First-principles data

Calculations on Fe3GaCd2 (P4/mmm) with PBEsol (remark: doubtful: the cells may differ in a second way, such as a distortion that only some of them made, so their differences needn't come from the stated change) yield a largest on-site spin moment of 2.544 Bohr magnetons, a MCA energy (positive for easy-axis anisotropy) of 0.003 meV per atom, a volumetric magnetocrystalline anisotropy Kmc (positive for easy axis, negative for easy plane) of 0.029 MJ/m³ and a local orbital moment on the most magnetic species of 0.078 Bohr magnetons. With rev-vdW-DF2, we obtain for BaCoNi3O8 (R-3m) a total magnetic moment per atom of 0.07 μB per atom. With Stillinger-Weber (force field), we obtain for Cd2ZnSe3 (P3m1) a Hill-averaged shear modulus GH of 30.05 GPa, a Hill-averaged Young's modulus of 76.86 GPa, a C11 of 107.9 GPa, a C12 of 39.73 GPa, a C13 of 32.82 GPa and a C33 of 96.35 GPa. Calculations on Nb2Ni (Fmmm) (ordered variant in Fmm2) with LDA (remark: doubtful: it includes the strain energy of another functional's geometry) yield an energy per atom referenced to the Fmmm atomic arrangement of 0.010 meV per atom. With Stillinger-Weber (force field), we obtain for Cd2HgZnS4 (Pm) (+3% (001) biaxial strain, out-of-plane dimension fixed) a strain energy per atom of 20.08 meV per atom and an avg. in-plane stress (+ = tension) of 4.347 GPa. Calculations on AgAuNiSn (P3m1) (at 5 GPa) with AM05 yield a N(E) within ~0.2 eV of EF of 0.391 states/eV per atom. With r²SCAN, we obtain for TaIr3O8 (R-3) a compression modulus of 316 GPa. Calculations on MgZr3N4 (Pm-3m) with PET-OMat-S (machine-learned potential) yield an E_form of -1.66 eV atom⁻¹. With r²SCAN, we obtain for PdCu2Al (P4/mmm) a computed energy band gap of 0.00 eV. With HSE06, we obtain for Cr2InTaO6 (R3) a total magnetic moment per atom of 0.20 μB per atom. Calculations on ZnPtF6 (R-3) with vdW-DF-C09 yield a V/N of 11.8 A^3/atom. In the lab, it shows a volume of 12.37 Å³/atom (diffraction). Calculations on Gd3AlO (P-4m2) (pressure: 3 GPa) with r2SCAN+SOC yield a total magnetic moment per atom of 0.00 μB per atom. With r²SCAN, we obtain for InGa2Al3As6 (P3m1) (uniaxial strain ε = +0.8% along [11-20]) a V/N of 23.8 A^3/atom. Calculations on Ag5F4I (I4/m) with M08-SO yield a computed minimum direct energy gap of 4.794 eV. With PET-OMat-S (machine-learned potential), we obtain for Cd2Pb3S3Se2 (R-3m) a minimum optical phonon frequency ω_min at the Γ point (imaginary modes negative) of 31.89 cm^-1. With r²SCAN, we obtain for In2B6N5P3 (P3m1) a density of 4.539 g/cc, an average nearest-neighbor distance ⟨dNN⟩ of 1.754 angstrom, a lattice constant a of 3.050 angstrom, a c of 20.78 angstrom and an In-site bond distance averaged over the first neighbor shell of 2.070 angstrom. With r2SCAN+D3(BJ), we obtain for SrBi2S4 (R3m) an E_form of -0.84 eV atom⁻¹. With r²SCAN, we obtain for CSe2 (P42/mnm) a computed energy band gap of 2.70 eV. Calculations on AgCuZnGeTe4 (I-4) (+2% equibiaxial strain in (001)) with HSE06 (remark: doubtful) yield a computed minimum direct energy gap of 0.308 eV. Calculations on KMg4As3 (P4/mmm) with PET-OMat-S (machine-learned potential) yield a C44 of 0.89 GPa and an isotropic Poisson ratio (VRH) of 0.334. Calculations on Mg2ScIn3 (Cmmm) with PBEsol yield an E_form of -0.30 eV atom⁻¹. Calculations on SrNbSb2 (R-3m) with BLYP yield a N(E) within ~0.2 eV of EF of 0.736 states/eV per atom and an average vF of 2.857 10⁵ m/s. Calculations on KU2Se6 (Immm) with MACE-MPA-0 (machine-learned potential) yield a V/N of 27.5 A^3/atom. In the lab, it shows a volume of 27.17 Å³/atom (153 K, diffraction). With HSE06, we obtain for chalcopyrite CuInS2 (I-42d) a lattice constant a of 5.545 angstrom, a c of 11.18 angstrom, a density of 4.684 g/cc, an average nearest-neighbor distance ⟨dNN⟩ of 2.376 angstrom, a shortest bond length from S to its first coordination sphere of 2.343 angstrom and a maximum distance from S to its first-shell neighbors of 2.477 angstrom. When CuInS2 (I-42d) is measured, a = 5.523, c = 11.12 Å and the density is 4.75 g/cm³ (chalcopyrite). With HSE06, we obtain for Cs3NaSe4 (Immm) a density of 3.795 g/cc, an average nearest-neighbor distance ⟨dNN⟩ of 2.947 angstrom, a lattice constant a of 5.570 angstrom, a lattice parameter b of 6.039 angstrom, a c of 19.19 angstrom and a mean Se-site bond distance (CN = 2) of 2.658 angstrom. Calculations on CsNbS3 (Amm2) with PBEsol yield a density of 3.892 g/cc, an average nearest-neighbor distance ⟨dNN⟩ of 2.509 angstrom, a lattice constant a of 4.277 angstrom and a mean Cs-site bond distance (CN = 11) of 3.629 angstrom. Calculations on CrRuFe2 (P4/mmm) (uniaxial strain ε = +1.6% along [110]) with PBEsol (remark: doubtful) yield a lattice constant a of 3.576 angstrom, a c of 3.591 angstrom, a density of 9.577 g/cc, an average nearest-neighbor distance ⟨dNN⟩ of 2.508 angstrom, a shortest bond length from Fe to its first coordination sphere of 2.508 angstrom and a maximum distance from Fe to its first-shell neighbors of 2.549 angstrom. Calculations on Ta5Mo3N8 (Amm2) with PBEsol yield a compression modulus of 366 GPa. Calculations on Cr7Se8 (C2/m) with HSE06 yield a computed energy band gap of 0.00 eV. Calculations on Pt2Zn (Fd-3m) with r²SCAN yield an E_form of -0.01 eV atom⁻¹. Calculations on SiBi4Se7 (P-3m1) with r2SCAN+rVV10 yield a lattice constant a of 4.091 angstrom, a c of 22.77 angstrom, a density of 7.128 g/cc and an average nearest-neighbor distance ⟨dNN⟩ of 2.847 angstrom. Calculations on GeBi2Te4 (R-3m) (-1% biaxial strain in the (10-10) plane) with vdW-DF-C09 yield a V/N of 31.4 A^3/atom. When unstrained GeBi2Te4 (R-3m) is measured, the volume is 29.61 Å³/atom (diffraction).